Simulation summary

Experimentally, unstrained Cu3PSe4 (Pmn21) has a volume of 20.45 Å³/atom (diffraction). cubic copper selenophosphate (Cu3PSe4) [P-43m] (+0.5% biaxial strain in the (001) plane) was studied in DFT-r2SCAN, where its average volume per atom equals 21 Å^3/atom. rhombohedral NaLiTlSb [R3m] was studied in PET-OMat-S (machine-learned potential), where its elastic constant C44 equals 2.61 GPa, its isotropic Poisson ratio (VRH) equals 0.308, its longitudinal sound velocity v_l (polycrystalline) equals 2.130 km/s, its transverse acoustic velocity v_T in polycrystalline form equals 1.121 km/s and its Debye temperature from elastic wave velocities equals 121.7 K. Within DFT-PBEsol, tetragonal IrRhPt10 [I4/mmm] (-1.5% biaxial strain in the (001) plane) is found to have a lowest optical phonon frequency at Γ (imaginary shown as negative) of 49.13 cm⁻¹. Within DFT (LDA), orthorhombic KCuS [Cmcm] is found to have an orientationally averaged effective hole mass (harmonic average) of 1.138 m0.